Calculations on MnRu₂Sb in P4/mmm with DFT-PBEsol yield a mean density of states in a window of roughly ±0.4 eV centred on EF of 0.586 states/eV per atom, a spin polarization ratio near the Fermi energy of 63.66 % and a maximum site-projected spin moment of 3.411 μ_B. Measurements on MnRu2Sb (Fm-3m) find an ordered moment of 4.4 μB (for Mn, neutron diffraction).